{"compound": "MgAu2", "space_group": "Fd-3m, #227", "method": "PBEsol", "DOS within ~0.2 eV of E_F [states/eV per atom]": 0.420, "intraband plasma frequency ω_p (isotropic average) [eV]": 5.158, "product of resistivity and electron mean free path, averaged over directions [10⁻¹⁶ Ω m²]": 12.88}
{"compound": "layered lithium cobalt oxide", "system": "+1.2% biaxial strain parallel to (0001)", "method": "PBEsol", "average volume per atom [Å3/atom]": 8.0, "measured": "unstrained LiCoO2 (R-3m): volume 8.04 Å³/atom (298 K, diffraction)"}
{"compound": "CdZn2Sb2", "space_group": "P-3m1", "method": "PBE+D3(BJ)", "calculated band-gap energy [eV]": 0.00}
{"compound": "BeZnS2", "space_group": "P-4m2", "system": "+1% uniaxial strain along [100], other dimensions held", "method": "r²SCAN", "hole effective mass (harmonic mean over directions) [m_0]": 0.463, "strain energy [meV atom⁻¹]": 0.785, "uniaxial normal stress (compression negative) [GPa]": 1.560}
{"compound": "ordered NaI0.25Cl0.75", "space_group": "Pm-3m, #221", "method": "GW (G0W0 from PBE)", "calculated band-gap energy [eV]": 7.13}
{"compound": "alpha-germanium telluride", "space_group": "R3m, #160", "method": "PBE", "hole effective mass (harmonic mean over directions) [m_0]": 0.211, "measured": "hole mass 0.3 m_e (2e+20 carriers per cm³, density-of-states)"}
{"compound": "AgNiAl3", "space_group": "P3m1, #156", "method": "PET-OMat-S (machine-learned potential)", "min. optical phonon freq. at Γ (imag. as negative) [cm^-1]": 127.0}
{"compound": "TiLi2Al", "space_group": "Fm-3m, #225", "method": "PBEsol", "elastic modulus C44 [GPa]": 76.32, "intraband plasma frequency ω_p (isotropic average) [eV]": 3.474, "product of resistivity and electron mean free path, averaged over directions [10⁻¹⁶ Ω m²]": 14.44, "Poisson's ratio (Voigt–Reuss–Hill average)": 0.186, "longitudinal wave velocity of the polycrystalline aggregate [km s⁻¹]": 7.068, "S-wave velocity of the polycrystalline material [km s⁻¹]": 4.392}